Simulation summary

crystal, symmetry, method, calculated VBM–CBM gap [eV], experiment
Ag2CdGeTe2Se2, Fmm2, GW (G0W0@HSE06), 0.80, -
Ba2BiF8, "Imm2, No. 44", DFT-HSE06, 1.47, -
Cs2RbCdF6, "Fm-3m, No. 225", DFT-HSE06, 0.34, -
BaCdIO6, "P312, No. 149", DFT-HSE06, 0.41, -
CdIn4Sb4Se, "R3m, No. 160", GW (G0W0@HSE06), 0.35, -
La2AgSi2, C2/m, DFT-r2SCAN, 0.00, -
monoclinic Cu2GeS3, Cc, GW (G0W0@r2SCAN), 1.02, "band gap = 1.65 eV (powder, 295 K, quantum-efficiency edge)"
lithium iridate, "P-1, No. 2", DFT-HSE06, 1.59, Li2IrO3 (C2/m): band gap = 0.34 eV (optical conductivity onset)
CeYZn2As2O2, P4mm, DFT-r2SCAN, 0.15, -
LiPbMnCl6, "P-31c, No. 163", DFT-HSE06, 0.56, -
NaBr2F8, "I422, No. 97", DFT-HSE06, 0.14, -
Cu2HgSiSe3S, "Cm, No. 8", GW (G0W0@r2SCAN), 0.94, -